| compound | symmetry | system | theory | remark | result | experimental value |
|---|---|---|---|---|---|---|
| Mg3ZnSTe3 | R3m | - | GGA-PBEsol | - | V/N 29.0 Å³ per atom | - |
| InGaAl2Sb2As2 | Cm | - | HSE | - | theoretical bandgap energy 0.98 eV | - |
| RuNi2Ge4 | R-3m | - | DFT-LDA | - | V/N 14.6 Å³ per atom | - |
| Nb2TaMo3 | P4mm | - | r²SCAN | - | phonon-limited in-plane resistivity ρ_ab at 300 K 5.998 μΩ·cm; phonon-limited resistivity along the c axis at 300 K 9.501 μΩ·cm; electron-phonon coupling strength λ 0.325; electron MFP at 300 K 12.82 nm | - |
| MgTiZn | P4/nmm | - | GGA-PBEsol | - | lowest optical phonon frequency at Γ (imaginary shown as negative) 104.0 cm⁻¹ | - |
| SnSi7 | P3m1 | - | r²SCAN | doubtful | phonon thermal conductivity along the c-axis at 300 K 20.40 W/(m K) | - |
| PtIr2Cu3 | P-6m2 | +2.25% biaxial strain in the (0001) plane | HSE | - | lowest optical phonon frequency at Γ (imaginary shown as negative) 40.43 cm⁻¹ | - |
| Hf2ZrTiO8 | Cmm2 | +2.4% biaxial strain in the (001) plane, other dimensions held | CHGNet 0.3.0 (machine-learned potential) | - | E_strained − E_unstrained 19.28 meV/atom; average in-plane stress (tensile positive) 9.922 GPa | - |
| InAl2P2Sb | P3m1 | - | OFR2 | - | theoretical bandgap energy 0.00 eV | - |
| PdCd2Ga | Fmmm | - | HISS | - | DOS within ~0.4 eV of E_F 0.248 states/eV per atom | - |
| Ti2Pd | P4/nmm | - | vdW-DF-cx | - | DOS within ~0.2 eV of E_F 1.393 states/eV per atom | - |
| NbPtCu4 | F-43m | - | PET-OMat-S (machine-learned potential) | - | V/N 13.2 Å³ per atom | - |
| MgZn5Se4Te2 | P3m1 | - | mTASK | - | reciprocal of the direction-averaged inverse hole effective mass 0.352 m0 | - |
| In3Al3P2Sb4 | P3m1 | - | optB88-vdW | - | V/N 29.8 Å³ per atom | - |
| MgGa2O4 (magnesium gallium oxide) | Cmcm | - | HSE | - | theoretical density 5.774 g/cm³; mean nearest-neighbour (NN) spacing 1.967 Å; a 2.872 Å; unit-cell edge length b 9.515 Å; c lattice constant 9.586 Å; mean bond length at the Ga site for 6-fold coordination 1.996 Å | MgGa2O4 (spinel, Fd-3m): density 5.317 g/cm³ (single crystal, X-ray density) |
| MgHgPb2As3P | P1 | - | PET-OMAD-S+D3(BJ) (machine-learned potential) | - | Voigt–Reuss–Hill shear modulus 17.52 GPa; Hill Young's modulus E_H 46.97 GPa; polycrystalline Poisson's ratio ν (Hill average) 0.341; polycrystalline longitudinal sound velocity 3.268 km s⁻¹; S-wave velocity of the polycrystalline material 1.607 km s⁻¹; Debye temperature from elastic constants 178.2 K | - |
| Na2AcYTe4 | P2/m | - | MS0 | doubtful | effective mass of electrons 0.48 m0 | - |
| TiP-type zirconium monoarsenide | - | +1.8% shear strain between [11-20] and [0001] | GGA-PBEsol | - | intrinsic resistivity at 300 K 31.5 μΩ·cm | unstrained ZrAs (P63/mmc): resistivity 393 μΩ cm (powder, 300 K, four-lead) |
| WMoRhRu | Pmmm | - | DFT-LDA | - | E_form -0.08 eV per atom | - |
| HgGa4As4S | R3m | - | PET-OMAD-S (machine-learned potential) | without LO-TO splitting | highest Γ-point phonon frequency 344 cm⁻¹ | - |
| Rh2ZnSi | P4/mmm | - | AM05 | - | lowest optical phonon frequency at Γ (imaginary shown as negative) 101.1 cm⁻¹ | - |
| TaWTiC3 | R3 | - | HSE | - | V/N 10.8 Å³ per atom | - |
| Sc3LuO6 | P3m1 | - | LAK | doubtful: it includes the strain energy of another functional's geometry | E_form -3.75 eV per atom | - |
| SnSi5 | C2/m | - | HSE | - | bulk modulus B_0 85 GPa | - |